compound, symmetry, system, theory, average volume per atom [Å^3/atom], expt.
K₂Hg₂O₃, "Pmmn, No. 59", -, r²SCAN, 22.2, -
LiHg₂TiF₆, "C2, No. 5", -, r2SCAN+U, 16.0, -
Rb3Mo2Br9, R3m, -, r²SCAN, 32.5, Rb3Mo2Br9 (P63/mmc): volume 31.38 Å³/atom (diffraction)
NaAuCO₃, "Cmmm, No. 65", -, HSE06+D3, 12.5, -
BaAu₂, "P6/mmm, No. 191", -, GGA-PBE, 29.1, volume 27.44 Å³/atom (diffraction)
NaClO₂, "C2/c, No. 15", -, r²SCAN, 14.7, -
AlB2-type lutetium diboride, "P6/mmm, No. 191", nonmagnetic calculation, r²SCAN, 11.1, LuB2 (P6/mmm): volume 11.26 Å³/atom (diffraction)
CaU₂N₄, "P4/mmm, No. 123", -, r²SCAN, 15.1, -